First-principles data

Ga3PAs2 in No. 156, at 6 GPa / PBE / average volume per atom: 21.1 Å³ per atom
CoCu3Al3 in No. 44, +1.5% equibiaxial strain in (100) / PBEsol / average volume per atom: 12.5 Å³ per atom
alpha-Bi2SeO5, +1.6% equibiaxial strain in (001) / PBE+D3(BJ) / average volume per atom: 16.5 Å³ per atom [expt.: unstrained Bi2SeO5 (Aem2): volume = 15.91 Å³/atom (293 K, diffraction)]
Co2Ni2Cu in R3m, -0.75% biaxial strain in the (0001) plane / EAM (force field) / average volume per atom: 11.1 Å³ per atom
InFeO3 in No. 194, -1% equibiaxial strain in (0001) / PET-OMat-S (machine-learned potential) / average volume per atom: 12.2 Å³ per atom [expt.: unstrained InFeO3 (P63/mmc): volume = 11.67 Å³/atom (296 K, diffraction)]
NaNbO3 in No. 33, +1.5% equibiaxial strain in (001) / LDA / average volume per atom: 11.5 Å³ per atom [expt.: unstrained NaNbO3 (Pbcm): volume = 11.88 Å³/atom (diffraction)]
Zr5AgSb3 in P63/mcm, +1.6% uniaxial strain along [11-20] / PBE / average volume per atom: 21.8 Å³ per atom
Hf2ZrTiO8 in No. 3, uniaxial strain ε = -0.8% along [001] / SevenNet-l3i5 (machine-learned potential) / average volume per atom: 13.7 Å³ per atom
ScPb2TaO6 in No. 38, -2% equibiaxial strain in (001) / PET-OMat-S (machine-learned potential) / average volume per atom: 13.9 Å³ per atom
Na2MoO4 in No. 227 / BLYP / average volume per atom: 14.4 Å³ per atom [expt.: volume = 13.50 Å³/atom (298 K, diffraction)]
HfSnS2Se2 in No. 5 / PBEsol / average volume per atom: 29.1 Å³ per atom
CaF2-type CoSi2, -2% equibiaxial strain in (001) / GFN1-xTB (tight binding) / average volume per atom: 13.6 Å³ per atom [expt.: unstrained CoSi2 (Fm-3m): volume = 12.87 Å³/atom (diffraction)]
B2 MgSc in Pm-3m, +2% uniaxial strain along [110] / LDA / average volume per atom: 21.8 Å³ per atom
CdMnTe2 in P3m1, at 1.5 GPa / PBEsol / average volume per atom: 31.3 Å³ per atom
In2AlP2Sb in Imm2 / r²SCAN / average volume per atom: 26.8 Å³ per atom
pyrargyrite (Ag3SbS3), -2.4% equibiaxial strain in (0001) / PET-OMat-S+D3(BJ) (machine-learned potential) / average volume per atom: 21.1 Å³ per atom [expt.: unstrained Ag3SbS3 (R3c): volume = 21.91 Å³/atom (diffraction)]
Hf3ZrO8 in No. 65, at 2.5 GPa / MACE-MPA-0 (machine-learned potential) / average volume per atom: 10.9 Å³ per atom
NbP in I41md, +2% biaxial strain in the (001) plane / PET-MAD-S 1.6+D3(BJ) (machine-learned potential) / average volume per atom: 16.0 Å³ per atom
AlB2 in No. 191, -4.5% equibiaxial strain in (0001) / PBEsol / average volume per atom: 7.8 Å³ per atom
VO in No. 139 / LAK / average volume per atom: 10.5 Å³ per atom [expt.: VO (Fm-3m): volume = 8.74 Å³/atom (diffraction)]
Ni2MnIn in No. 131 / SevenNet-0 (machine-learned potential) / average volume per atom: 14.1 Å³ per atom [expt.: Ni2MnIn (Fm-3m): volume = 13.96 Å³/atom (diffraction)]
nickelskutterudite (NiAs3) in No. 204 / SevenNet-l3i5 (machine-learned potential) / average volume per atom: 18.4 Å³ per atom
NaOH in Pbcm / PBEsol+D3 / average volume per atom: 9.1 Å³ per atom [expt.: NaOH (P21/m): volume = 10.98 Å³/atom (diffraction)]
LiPt2Sn in No. 194, -0.75% equibiaxial strain in (0001) / MACE-MPA-0 (machine-learned potential) / average volume per atom: 18.1 Å³ per atom
CoNiSi4 in No. 166, +1% equibiaxial strain in (0001) / PBEsol / average volume per atom: 12.8 Å³ per atom
PtSeTe in P3m1, at 3 GPa / optB88-vdW / average volume per atom: 22.8 Å³ per atom
L11 CoPt / PBEsol / average volume per atom: 13.1 Å³ per atom [expt.: CoPt (P4/mmm): volume = 13.34 Å³/atom (diffraction)]
GaAlSb2 in No. 156 / PET-OMat-S (machine-learned potential) / average volume per atom: 30.1 Å³ per atom
FeCo3PtNi3 in No. 115, uniaxial strain ε = +1.6% along [001] / PBEsol / average volume per atom: 11.2 Å³ per atom
TiSnS4 in No. 156 / PBE+D3(BJ) / average volume per atom: 20.7 Å³ per atom
Zn5Se4Te in No. 119 / PET-OMAD-S (machine-learned potential) / average volume per atom: 23.5 Å³ per atom
L12 Fe3Au / r²SCAN / average volume per atom: 13.7 Å³ per atom